As measured, KFeP2O7 (P21/c) has a volume of 13.10 Å³/atom (diffraction). When potassium iron(III) pyrophosphate (KFeP<sub>2</sub>O<sub>7</sub>) (P2<sub>1</sub>/c) is calculated with r²SCAN+U, the average volume per atom is 13.3 Å³ per atom.

When MnTi<sub>3</sub>V<sub>2</sub>(PO<sub>4</sub>)<sub>6</sub> (R3) is calculated with r²SCAN+U (remark: the magnetic order is undecided), the maximum local moment m<sub>max</sub> is 4.13 μ_B, the spontaneous magnetization is 0.03 T and the min(E<sub>non</sub>-FM) − E<sub>FM</sub> is -10 meV per magnetic atom.